First-principles data

1. BaS2 (Immm, No. 71): LC-ωPBE atomic volume 30 Å³ per atom [measured: BaS2 (C2/c): volume = 29.04 Å³/atom (diffraction)]
2. TlAgSe (P4/nmm, No. 129): PBEsol (remark: doubtful: the gap is so narrow that the bands may be crossed or inverted) calculated minimum direct energy gap 0.593 eV
3. KInS (P21/m), +2% biaxial strain in the (001) plane: HISS+SOC calculated minimum direct energy gap 2.054 eV
4. TlSe-type InGaTe2 (I4/mcm, No. 140), -2% biaxial strain in the (110) plane: PET-MAD-S 1.6 (machine-learned potential) wavenumber of the lowest-lying optical phonon at the Brillouin zone centre (negative if imaginary) -30.07 1/cm
5. FeTe5 (C2/m, No. 12): r2SCAN (remark: doubtful) average DOS within approximately ±0.4 eV of the Fermi level 0.426 states/eV per atom, highest phonon frequency at q = 0 for the cell used in the calculation 187.9 1/cm, maximum spin magnetic moment on a single atom 3.201 μB
6. MgZnO2 (R3m), -1% biaxial strain in the (0001) plane: PBEsol wavenumber of the lowest-lying optical phonon at the Brillouin zone centre (negative if imaginary) 111.7 1/cm, isotropic average of the lattice thermal conductivity tensor at room temperature 42.88 W/m·K, lattice thermal conductivity κ_⊥ (normal to c) at room temperature 48.56 W/m·K, c-axis lattice thermal conductivity at room temperature 31.51 W/m·K, direction-averaged lattice contribution to the thermal conductivity at room temperature with every element isotopically pure 46.88 W/m·K
7. TlNbO4 (P2/c): PBEsol atomic volume 13 Å³ per atom
8. InCuHfSe3 (Cmcm): PET-OMAD-S (machine-learned potential) bulk modulus B 41 GPa
9. La2YScO6 (R3, No. 146): SevenNet-0 (machine-learned potential) Debye temperature from elastic constants 388.6 K
10. FePdCu2 (P4mm, No. 99), -2% uniaxial strain along [100]: MACE-MPA-0 (machine-learned potential) wavenumber of the lowest-lying optical phonon at the Brillouin zone centre (negative if imaginary) 105.2 1/cm
11. Al2IBr (C2/m), on the lattice of Ga2IBr: PET-OMat-S+D3(BJ) (machine-learned potential) wavenumber of the lowest-lying optical phonon at the Brillouin zone centre (negative if imaginary) 12.36 1/cm
12. WO2 (Fm-3m): HSE06 average DOS within approximately ±0.2 eV of the Fermi level 1.278 states/eV per atom, ⟨v_F⟩ 2.459 10⁵ m/s
13. Cu2ZnSnS4 (P-42m): rev-vdW-DF2 calculated band gap 0.0 eV
14. V2CGe (R-3m): r2SCAN average DOS within approximately ±0.2 eV of the Fermi level 0.907 states/eV per atom, ⟨v_F⟩ 3.399 10⁵ m/s, direction-averaged ω_p 5.427 eV, unscreened plasma energy in the basal plane 5.595 eV, unscreened plasma frequency along c 5.074 eV, ρ_0λ averaged over transport directions 7.035 10⁻¹⁶ Ω m²
15. Ca2NI (P63/mmc, No. 194), at 1.5 GPa: PBEsol wavenumber of the lowest-lying optical phonon at the Brillouin zone centre (negative if imaginary) 55.32 1/cm, ε_∞ (isotropic average) 5.913, direction-averaged n(0) 2.432, optical birefringence (extraordinary minus ordinary) 0.014
16. Nb2V3Al (R-3m, No. 166), -2.4% biaxial strain in the (11-20) plane: r2SCAN+SOC average DOS within approximately ±0.2 eV of the Fermi level 0.989 states/eV per atom, strain energy per atom 15.03 meV per atom, average in-plane stress (σ_xx + σ_yy)/2 (tensile > 0) -6.956 GPa